* ordered Rb<sub>0.5</sub>K<sub>2.5</sub>P (P3m1, No. 156), -0.75% isotropic strain within the (0001) plane: HSE06 atomic volume 35.7 Å³ per atom
* Ta<sub>2</sub>ScLaO<sub>8</sub> (C2, No. 5): r2SCAN atomic volume 12.4 Å³ per atom
* MoNb<sub>2</sub>O<sub>8</sub> (Cmm2, No. 35): PBEsol atomic volume 13.9 Å³ per atom
* GaSc<sub>3</sub> (I4/mmm, No. 139): AM05 atomic volume 20.4 Å³ per atom
* Hg<sub>2</sub>Cd<sub>3</sub>MgTe<sub>6</sub> (P3m1, No. 156), +3.6% [1-100] uniaxial strain: r2SCAN atomic volume 35.5 Å³ per atom
* Cu<sub>3</sub>K<sub>3</sub>P<sub>2</sub> (R-3m, No. 166): LDA atomic volume 21.2 Å³ per atom; vs experiment: volume 23.53 Å³/atom (diffraction)
* Ni<sub>2</sub>NbSi<sub>2</sub> (I4/mmm, No. 139): N12 atomic volume 12.7 Å³ per atom
* AlMg<sub>2</sub>AgS<sub>4</sub> (I-42m, No. 121): r²SCAN+D4 atomic volume 21.7 Å³ per atom
* KNaSn2Br6 (R3): PBEsol atomic volume 34.3 Å³ per atom
* delafossite CuInO2 (R-3m): PBEsol+D3(BJ) atomic volume 13.4 Å³ per atom; vs experiment: volume 13.60 Å³/atom (diffraction)
* CuAg<sub>2</sub>AsTe<sub>4</sub> (I-4, No. 82), +1% isotropic strain within the (110) plane: LDA atomic volume 28.9 Å³ per atom
* ordered InP<sub>0.25</sub>As<sub>0.25</sub>Sb<sub>0.5</sub> (Pmm2, No. 25): r²SCAN+D3(BJ) atomic volume 30.5 Å³ per atom
* ZnCsSb (P-6m2, No. 187): WC atomic volume 35.2 Å³ per atom
* GeAsSe (C2/m, No. 12): vdW-DF3-opt1 atomic volume 24.2 Å³ per atom; vs experiment: GeAsSe (Pnna): volume 24.94 Å³/atom (diffraction)
* Zn<sub>2</sub>Mg<sub>6</sub>N (P4/mmm, No. 123): SevenNet-0 (machine-learned potential) atomic volume 18.0 Å³ per atom
* TlLi<sub>2</sub>AsO<sub>4</sub> (I-42m, No. 121): GAM atomic volume 14.3 Å³ per atom